Simulation summary

Crystal, Space group, System, Functional, Volume [Å³/atom], measured
Ge₃CdS₂Te₂, "P4/mmm, No. 123", -, PET-MAD-S 1.6 (machine-learned potential), 24, -
BeZnSeTe, "P3m1, No. 156", (0001) plane strained biaxially by +1.5%, optB88-vdW, 24, -
GaSc₃O₆, "R3, No. 146", (0001) plane strained biaxially by -2%, GGA-PBEsol, 11, -
ordered Si₁.₅Ge₀.₅C, "P3m1, No. 156", 4.5 GPa, GFN1-xTB (tight binding), 14, -
La₂IrIn₈, "P4/mmm, No. 123", (001) plane strained biaxially by +3.6%, optB88-vdW, 27, "unstrained La2IrIn8 (P4/mmm): volume = 24.79 Å³/atom (293 K, diffraction)"
ordered GaSe₀.₂₅S₀.₇₅, "P3m1, No. 156", -, PBE+D3(BJ), 22, -
Tl₂As₂HfS₆, "P3̄, No. 147", -, PET-MAD-S 1.6 (machine-learned potential), 26, -
rock salt lanthanum monotelluride, -, -, GGA-PBEsol, 33, volume = 33.11 Å³/atom (diffraction)
molybdic oxide, "Cmcm, No. 63", 4 GPa, optB88-vdW, 12, MoO3 (Pnma) at ambient pressure: volume = 12.69 Å³/atom (diffraction)
CaMn4Al8, I4/mmm, -, GGA-PBE, 15, -
CuC5N3H4S, P21, +1% biaxial strain in the (001) plane, PBE+D3(BJ), 11, "unstrained CuC5N3H4S (P21): volume = 12.08 Å³/atom (293 K, diffraction)"
ZrGe2SiO8, Cmm2, -, PET-OMat-S (machine-learned potential), 10, -